Calculated properties

crystal  space group  system  method  result  expt.
triclinic Ag2CuPO4  P1  +0.8% uniaxial deformation along [001]  HSE06  cell parameter a 4.946 angstrom; b 4.914 angstrom; unit-cell edge length c 5.519 angstrom; calculated density 5.819 g cm⁻³; avg. NN distance rNN 1.781 angstrom; distance from silver to the closest atom in its first coordination shell 2.322 angstrom  -
orthorhombic hafnium cobalt silicide HfCoSi  Pnma  -  r²SCAN  cell parameter a 6.360 angstrom; b 3.811 angstrom; unit-cell edge length c 7.016 angstrom; calculated density 10.37 g cm⁻³; avg. NN distance rNN 2.441 angstrom; distance from cobalt to the closest atom in its first coordination shell 2.312 angstrom  -
orthorhombic Pt-Ag-Au compound Pt2Ag5Au5  Pmmm  +1% uniaxial deformation along [010]  r²SCAN  cell parameter a 4.028 angstrom; b 4.160 angstrom; unit-cell edge length c 12.19 angstrom; calculated density 15.57 g cm⁻³; avg. NN distance rNN 2.848 angstrom; distance from gold to the closest atom in its first coordination shell 2.811 angstrom  -
pyrochlore Y2V2O7  -  -  r²SCAN  cell parameter a 10.00 angstrom; calculated density 5.201 g cm⁻³; avg. NN distance rNN 1.993 angstrom; distance from yttrium to the closest atom in its first coordination shell 2.165 angstrom; maximum distance from Y to its first-shell neighbors 2.165 angstrom  a = 10.014 Å (X-ray diffraction)